Calculated properties

TiWAg₃Al₃ (Pmmm) / DFT-r2SCAN / computed E_g: 0.00 eV
YbPb₃, (111) film, about 8 Å thick, with Sn for the outermost Pb / DFT-PBEsol / computed E_g: 0.00 eV
KPF₆ (R3̄), (112̄0) facet, 11.0 Å film / HSE12s / computed E_g: 10.45 eV
ordered Mg₀.₅Cd₀.₅Te (C2/m), (0 1 0) facet, 10.5 Å film / MS-B86bl / computed E_g: 0.00 eV
Fe₂Sc₄SiGe₃ (Cm) / HISS / computed E_g: 0.00 eV
BaZnO₂ (Pna2₁) / optB88-vdW / computed E_g: 2.20 eV
NbNiGe (Pnma), (010) surface, 3.7 Å film / SG4 / computed E_g: 0.00 eV
Na₂TlPO₄ (I4̄2m) / DFT-HSE06 / computed E_g: 4.77 eV
BaZn2Sb2 (P-3m1), (11-20) surface, 9.1 Å film / r2SCAN+D3(BJ)-ATM / computed E_g: 0.94 eV
Sr₂P (R3̄m), (112̄0) facet, 6.7 Å film / DFT-r2SCAN / computed E_g: 0.00 eV
Mg₂HgZnSe₄ (I4̄2m) / DFT-HSE06 / computed E_g: 2.10 eV
Cs₂AgBiCl₆ (I4/m), (1 0 0) facet, 15.1 Å film / DFT-PBEsol / computed E_g: 1.71 eV [observed: bulk Cs2AgBiCl6 (elpasolite (double perovskite), Fm-3m): band gap = 2.77 eV (powder, indirect)]
Sr3SiO (Pnma), (001) surface, 10.6 Å film / DFT-r2SCAN / computed E_g: 0.29 eV [observed: Sr3SiO (Pnma): optical gap = 0.84 eV (from a Tauc plot for a direct gap, at room temperature, by diffuse reflectance, on a pressed powder)]
TaSe2H (R3m), sheet, 2 layers / DFT (LDA) / computed E_g: 1.72 eV
AlBNSb (P3m1) / DFT-r2SCAN / computed E_g: 0.00 eV
Li₄Mg₄BiAs₃ (P4̄3m) / evGW0@r2SCAN / computed E_g: 1.44 eV